compound & symmetry & system & theory & calculated widest gap in the density of states around E$_{F}$ [eV] & calculated E$_{gap}$ (HOMO-LUMO) [eV] & expt. \\
\hline
Cd5ZnS6 & P3m1 & Se substituting for S (site 3 of 6), 1 in 18 & PBEsol & 1.064 & 1.064 & - \\
monoclinic GeTe & Cm & point defect $\mathrm{C_{Ge}}$, -1.5% biaxial strain in the (11$\bar{2}$0) plane, 1/16 doping & PBE0@PBE & 0.955 & 0.955 & undoped GeTe (distorted rock salt, R3m): band gap = 0.6 eV \\
cubic SrTiO$_{3}$ & Pm$\bar{3}$m & point defect $\mathrm{Ba_{Sr}}$, substitution level 1/8 & RPBE & 1.805 & 1.805 & undoped SrTiO3 (perovskite, Pm-3m): band gap = 3.1 eV (indirect) \\
KBa2AsBr2 & Amm2 & Sr(Ba) center, sublattice concentration 1/8 & PBE & 1.061 & 1.061 & - \\
InGaN2 & Cm & - & AM05 & 0.545 & 0.545 & In0.5Ga0.5N (alloy, wurtzite, P63mc): band gap = 1.75 eV (film, 295 K, optical absorption) \\
orthorhombic WMoS$_{3}$Te & Imm2 & neutral point defect $\mathrm{S_{Te}}$, supercell size: 24 atoms & PBEsol & 0.461 & 0.461 & - \\
triclinic Al$_{10}$Sb$_{5}$PAs$_{4}$ & P1 & - & WC & 0.990 & 0.990 & - \\
zincblende AlP & - & neutral point defect $\mathrm{P_{Al}}$, supercell size: 32 atoms & HSE06 & 1.360 & 0.408 & undoped AlP (zincblende, F-43m): band gap = 2.45 eV (298 K, indirect) \\